- Ga4LaBa [P6/mmm, #191]: DFT-r2SCAN volume 26.3 A^3/atom
- AgCoTe4 [P2/m, #10], external pressure of 1 GPa: HISS volume 25.1 A^3/atom
- ZnTi3N [Pm-3m, #221]: HISS+SOC volume 13.4 A^3/atom
- Zr2VRh [P4/mmm]: DFT-PBEsol volume 17.3 A^3/atom
- HfZr3N4 [Pmmm]: SOGGA11 volume 11.8 A^3/atom
- BaRh2Cu [R-3m]: DFT-HSE06 volume 22.6 A^3/atom
- ordered Mg0.2Zn0.8Se [I-4m2, #119]: DFT (LDA) volume 22.4 A^3/atom
- KS8 [I-4m2, #119]: DFT-PBEsol volume 28.6 A^3/atom
- HfSiO4 [P4/nbm, #125]: DFT-HSE06 volume 9.6 A^3/atom; vs measured: HfSiO4 (I41/amd): volume 10.73 Å³/atom (diffraction)
- AlAgSiTe4 [I-4, #82]: DFT (LDA) volume 28.7 A^3/atom
- MgZn4Se3Te2 [Cm], -1% biaxial strain in the (001) plane: DFT-r2SCAN volume 25.5 A^3/atom
- GaZnAu2Ba [I-4m2, #119]: TM volume 22.3 A^3/atom
- ordered RhCd0.5Hg1.5 [Cmmm, #65]: r2SCAN+D3(BJ) volume 17.6 A^3/atom
- Ti2S [P63/mmc]: DFT (LDA) volume 15.1 A^3/atom; vs measured: Ti2S (Pnnm): volume 14.72 Å³/atom (diffraction)
- ordered Hf0.75Ti0.25Ir [Imm2, #44]: DFT-PBEsol volume 16.4 A^3/atom
- Cu3Ru [P-6m2, #187]: DFT (LDA) volume 11.7 A^3/atom
- CdAgI3 [C2/m, #12]: DFT-r2SCAN volume 36.7 A^3/atom
- AlIn2Se2S2 [C2/m]: DFT-HSE06 volume 22.0 A^3/atom
- Mo4NiNb3 [P4/mmm, #123]: DFT-PBEsol volume 15.5 A^3/atom
- Au2Al2Se3S [P1]: rMS-RPBEl volume 21.7 A^3/atom
- Cu2SrTe2 [Fmmm, #69]: DFT-PBEsol volume 23.4 A^3/atom
- AlB2-type HfB2: DFT-r2SCAN volume 9.9 A^3/atom; vs measured: volume 9.90 Å³/atom (diffraction)
- AlMgB4 [Immm, #71]: SevenNet-l3i5 (machine-learned potential) volume 9.1 A^3/atom
- Zn4NiY [R3m, #160]: DFT-HSE06 volume 16.1 A^3/atom